Calculations on FeCr2SnO6 [R3] with r2SCAN meta-GGA yield a calculated band gap of 0.00 eV.
Calculations on Ba1 Ca1 O2 [P6_3/mmc] with HISS yield a calculated band gap of 4.97 eV.
Calculations on Ge2 Ni1 Pt1 Zr2 [P-4m2] with BLYP yield a calculated band gap of 0.34 eV.
With r2SCAN meta-GGA, we obtain for Ac2 Ba2 Br1 I1 O4 [Amm2] a calculated band gap of 3.63 eV.
With DD-RSH-CAM, we obtain for O2 Rb1 Sc1 [P6_3/mmc] (at 3 gigapascals) a calculated band gap of 6.72 eV.
With r2SCAN+D3(BJ), we obtain for Cl2 F2 Sn1 [P2/c] (at 4.5 gigapascals) a calculated band gap of 2.84 eV.
As measured, C1 Fe2 Si2 Y2 (C2/m) at ambient pressure has a band gap of 0 eV (a metal, no gap). With r2SCAN meta-GGA, we obtain for C1 Fe2 Si2 Y2 [C2/m] (at 3 gigapascals) a calculated band gap of 0.00 eV.
Calculations on Gd3 O1 Sc1 [Pm-3m] with sX-LDA (remark: not the ground state) yield a calculated band gap of 0.00 eV.
With HSE06 hybrid DFT, we obtain for Ag1 Ge1 N1 S1 [C2/c] a calculated band gap of 1.74 eV.
As measured, unstrained ZnTiO3 (R-3) has a band gap of 3.06 eV. With DD-RSH-CAM, we obtain for LN-type zinc metatitanate (-1.6% [1-100] uniaxial strain) a calculated band gap of 5.81 eV.
Calculations on Ag1 Hg2 In1 Se4 [I-42m] with HSE06 hybrid DFT yield a calculated band gap of 0.40 eV.
With WC, we obtain for yttrium(III) selenide (Y2Se3) [C2/m] ((001) plane strained biaxially by -3%) a calculated band gap of 0.96 eV.
Calculations on Cu2 Ni1 Sn4 [C2/m] (+1% [001] uniaxial strain) with r2SCAN meta-GGA yield a calculated band gap of 0.00 eV.
Experiment gives unstrained ZnS (4H, P63mc) a band gap of 3.85 eV. Calculations on 4H-zinc sulfide [P6_3mc] (-1.2% [11-20] uniaxial strain) with HSE06 hybrid DFT yield a calculated band gap of 3.40 eV.
With GAM, we obtain for As6 B1 Ga1 In4 [Cm] a calculated band gap of 0.00 eV.
Calculations on As1 Cs2 F6 Rb1 [Fm-3m] with MN15-L yield a calculated band gap of 4.00 eV.